DFT results

Compound; Symmetry; Case; Method; Remark; Computed band gap [eV]; expt.
CsRb3I8; Cm; -; r²SCAN; -; 1.72; -
Au2ZnSiSe4; I-4; -; evGW0@r2SCAN; -; 0.72; -
Pb2CdSnSe4; R3m; -; optB88-vdW; -; 0.45; -
ZnCd4S2Te3; R3m; -; HSE; -; 0.94; -
MgFe2O3; Immm; -; HSE; doubtful: this method may have relaxed the cell to another structure than the given one; 2.08; -
BeZnTe2; R3m; -; r2SCAN0; -; 3.51; -
MgYGaO4; Imma; on the lattice of MgScGaO4; evGW0@r2SCAN; -; 5.60; -
Cu3AgIn; Cm; at 20 GPa; LDA; doubtful: it relaxed to a cell whose proportions differ from the given one's by over 8%; 0.00; -
barium metaniobate (BaNb2O6); C2/m; -0.8% axial strain in the [001] direction; HISS+SOC; -; 5.85; unstrained BaNb2O6 (C2221): band gap 3.77 eV (powder, diffuse reflectance)
MgHgZn3S5; R3m; -; HSE; -; 2.00; -
Ge2SO3; P2_1; -; GGA-PBEsol; -; 2.54; -
GeBi2Te4; R-3m; -1.2% axial strain in the [1-100] direction; vdW-DF-cx; -; 0.65; unstrained GeBi2Te4 (R-3m): band gap 0.18 eV